Simulation summary

formula	symmetry	case	method	remark	result	experimental value
MgZn2O3	P3m1	-	rigid-ion Morse (force field)	-	average volume per atom 11.8 Å^3/atom	-
MnGe2SeTe2	I4/mmm	-	r2SCAN meta-GGA	not the ground state	net spin moment 0.83 μ_B/atom	-
Ca2Ag2PbSn3	Cm	under an applied pressure of 0.5 GPa	r2SCAN meta-GGA	-	theoretical band gap 0.00 eV	-
C20H14N2O8	P-1	under an applied pressure of 4 GPa	r2SCAN+D3(BJ)	-	average volume per atom 8.1 Å^3/atom	C20H14N2O8 (P-1) at ambient pressure: volume = 9.84 Å³/atom (296 K, diffraction)
Co3Sb	Pm-3m	-	revTPSS	-	density of states within about 0.2 eV of the Fermi energy 0.876 states/eV per atom; average band velocity magnitude at EF 1.520 10⁵ m/s	-
neptunium(III) chloride (NpCl3)	P63/m	uniaxial ε_[0001] = +1.5%, ε⊥ = 0	DFT (PBEsol)	-	net spin moment 1.00 μ_B/atom	-
Ti2NbSb	Ama2	-	PET-OMAD-S (machine-learned potential)	-	average volume per atom 17.3 Å^3/atom	-
Ag3P11	Cm	biaxially strained by -4.5% in the (001) plane, cell otherwise fixed	SCAN	-	effective mass of electrons 0.43 m₀	-
Ca4H6BrCl	C2/m	uniaxial ε_[010] = +3%, ε⊥ = 0	r2SCAN meta-GGA	-	directionally averaged hole effective mass (harmonic mean) 0.279 m₀; E(ε) − E(0) 3.114 meV atom⁻¹; uniaxial stress (+ tensile, − compressive) 2.443 GPa	-
wolframite-type zinc tungsten oxide	-	ε_biax = -2% in the (010) plane	HSE06 hybrid DFT	-	theoretical band gap 4.38 eV	-
Al3In2N2Sb3	Cm	-	optB88-vdW	-	theoretical band gap 0.00 eV	-
Be2Zn3SSe4	R3m	-	MACE-MPA-0 (machine-learned potential)	-	average volume per atom 20.6 Å^3/atom	-
ordered ReS0.5Te0.75Se0.75	Pm	-	rVV10	without LO-TO splitting	top zone-centre optical mode 376 1/cm	-
zirconium(IV) molybdate (ZrMo2O8)	P-3m1	-1% uniaxial strain parallel to [1-100]	AK13	-	effective mass of electrons 0.96 m₀	-
NbAu6Ni	P4/mmm	-	r2SCAN meta-GGA	doubtful: two programs disagree under PBEsol	net spin moment 0.00 μ_B/atom	-
Co2Pd2Fe	I4mm	-	EAM (force field)	-	lowest zone-centre optic mode frequency (negative when imaginary) 102.1 1/cm	-